We ran DFT (PBE) on IrCoSi2 [P21] and found that its ΔE$_{f}$ is -0.6 eV atom⁻¹.

We ran Buckingham (force field) on rutile (titanium dioxide) (+3% biaxial strain parallel to (110), zero out-of-plane strain) and found that its strain energy is 31.67 meV atom⁻¹ and its average in-plane stress (tensile positive) is 15.38 GPa.

When Zr$_{5}$C$_{2}$N$_{3}$ [R$\bar{3}$m] (shear strain of +1.5% between the [11$\bar{2}$0] and [1$\bar{1}$00] directions) is calculated with PET-OMat-S (machine-learned potential), the strain energy is 1.257 meV atom⁻¹ and the shearing stress (τ) is 2.151 GPa.

We ran MACE-MPA-0 (machine-learned potential) on MgCd$_{2}$Se$_{3}$ [Immm] and found that its cell volume per atom is 23 A^3/atom.

When MnCoPt$_{3}$Pd$_{3}$ [P$\bar{4}$m2] (-2.4% [001] uniaxial strain) is calculated with DFT (PBE), the cell volume per atom is 15 A^3/atom.

When GeHf$_{2}$O$_{6}$ [C222] (+0.5% isotropic strain within the (100) plane) is calculated with DFT (PBEsol), the strain energy is 0.271 meV atom⁻¹ and the average in-plane stress (tensile positive) is 0.405 GPa.

We ran DFT (PBEsol) on Ga5P3As2 [Imm2] and found that its computed lowest direct bandgap is 1.130 eV. Measurements on GaP0.6As0.4 (alloy, F-43m) find a smallest direct gap of 2.16 eV (polycrystal, 1e+17 carriers per cm³, 300 K, electroreflectance).

When VHfCN [P4/mmm] is calculated with DFT (PBEsol), the ρ is 10.16 g/cm³, the mean distance to the closest neighbouring atom is 2.140 Å, the unit cell dimension a is 3.123 Å, the length of lattice vector c is 4.281 Å and the mean distance d$_{avg}$ of the 6 nearest atoms from the V site is 2.186 Å.

When TaNbO5 [P2/m] (+1.5% biaxial strain in the (001) plane) is calculated with DFT (PBE) (remark: doubtful), the conduction-band effective mass is 0.62 m0.

We ran r2SCAN meta-GGA on ScNbFe4 [P-6m2] and found that its computed bandgap energy is 0.0 eV.

We ran PBE+D3(BJ) on AgH$_{4}$GaO$_{4}$ [P2/m] (at p = 2 GPa) and found that its unit cell dimension a is 4.405 Å, its unit-cell parameter b is 3.140 Å, its length of lattice vector c is 6.309 Å, its ρ is 4.679 g/cm³, its mean distance to the closest neighbouring atom is 1.220 Å and its distance from oxygen to the closest atom in its first coordination shell is 0.972 Å.

When Ag2InGaS4 [I-4] (-0.8% uniaxial strain along [001]) is calculated with PET-OMat-S (machine-learned potential), the strain energy is 0.113 meV atom⁻¹ and the uniaxial stress (tension positive) is -0.190 GPa.

We ran DFT (PBEsol) on Rb2CuCl4 [Cmce] (+2% biaxial strain in the (001) plane) and found that its cell volume per atom is 28 A^3/atom. In the lab, unstrained Rb2CuCl4 (Cmce) shows a volume of 28.70 Å³/atom (diffraction).

We ran DFT (PBEsol) on a nanosheet of Sn$_{2}$SbPCl$_{2}$ (using the Sn$_{2}$AsPCl$_{2}$ cell parameters) (remark: doubtful) and found that its CBM depth below vacuum is 3.9 eV.

We ran DFT (PBE) on In$_{4}$P$_{3}$As [P$\bar{4}$m2] and found that its computed bandgap energy is 0.2 eV.

We ran DFT (PBE) on trirutile-type lithium hexafluorotitanate (-4.5% isotropic strain within the (001) plane) and found that its lowest optical phonon frequency at Γ (imaginary shown as negative) is 39.73 cm-1.

When chalcopyrite zinc silicon arsenide is calculated with DFT-LDA, the harmonic mean of the directional hole effective masses is 0.134 m0.

We ran DFT (PBE) on InAl2GaO6 [R3] and found that its computed bandgap energy is 3.4 eV.

We ran DFT (PBEsol) on Y$_{3}$NTe$_{3}$ [P$\bar{6}$2m] and found that its ρ is 5.795 g/cm³, its mean distance to the closest neighbouring atom is 2.559 Å, its unit cell dimension a is 7.402 Å, its length of lattice vector c is 4.006 Å and its average distance from the Y site to the atoms in its nearest-neighbour shell is 2.072 Å.

We ran SevenNet-l3i5 (machine-learned potential) on BiIn$_{2}$GaO$_{6}$ [R3] and found that its G$_{VRH}$ is 50.44 GPa, its modulus of elasticity (Hill average) is 135.6 GPa, its elastic stiffness constant C$_{11}$ is 242.0 GPa, its elastic stiffness constant C$_{12}$ is 132.0 GPa, its elastic stiffness constant C$_{13}$ is 102.6 GPa and its elastic stiffness constant C$_{33}$ is 177.2 GPa.

When ZrSiC2 [P3m1] (at 6 GPa) is calculated with DFT (PBEsol), the relative volume change is -3.322 %.

When Na$_{2}$Te (sodium telluride) [P6$_{3}$/mmc] is calculated with WC, the cell volume per atom is 28 A^3/atom. In the lab, Na2Te (Fm-3m) shows a volume of 32.42 Å³/atom (diffraction).

We ran DFT (PBEsol) on Fe$_{7}$Co [P2/m] (remark: doubtful: it includes the strain energy of another functional's geometry) and found that its ΔE$_{f}$ is 0.0 eV atom⁻¹.

When MoReC2S2 [P2/m] is calculated with DFT-LDA, the D(E) averaged from about 0.2 eV below to about 0.2 eV above E$_{F}$ is 0.372 states/eV per atom.

We ran DFT (PBEsol) on YAlO$_{3}$ (yttrium orthoaluminate) [R$\bar{3}$c] (-3.6% [0001] uniaxial strain) and found that its cell volume per atom is 10 A^3/atom. Experimentally, unstrained YAlO3 (P63/mmc) has a volume of 12.34 Å³/atom (diffraction).

We ran HSE06 hybrid DFT on a sheet of WS2 (-1% biaxial strain in its plane) and found that its VBM depth below vacuum is 6.1 eV.

When CuZnSe$_{2}$ [R3m] (-1% isotropic strain within the (0001) plane) is calculated with DFT (PBE), the D(E) averaged from about 0.2 eV below to about 0.2 eV above E$_{F}$ is 0.509 states/eV per atom, the avg. Fermi velocity v$_{F}$ is 4.214 10⁵ m/s, the strain energy is 1.441 meV atom⁻¹ and the average in-plane stress (tensile positive) is -1.069 GPa.

We ran DFT-LDA on spinel Mg$_{2}$VO$_{4}$ (AFM, alternating (001) planes) and found that its net magnetic moment μ is 0.0 μB per atom.

We ran DFT (PBEsol) on Hf3CN2 [C2/m] and found that its D(E) averaged from about 0.4 eV below to about 0.4 eV above E$_{F}$ is 0.251 states/eV per atom.

We ran DFT (PBEsol) on a sheet of BiInS3 (on the lattice of BiInSe3) (remark: doubtful) and found that its VBM depth below vacuum is 6.3 eV.

We ran DFT (PBEsol) on MgCdNiO3 [Cmcm] and found that its net magnetic moment μ is 0.3 μB per atom.

When rhombohedral Sb [R-3m] (started as R-3m) is calculated with DFT-LDA (remark: doubtful), the D(E) averaged from about 0.4 eV below to about 0.4 eV above E$_{F}$ is 0.170 states/eV per atom.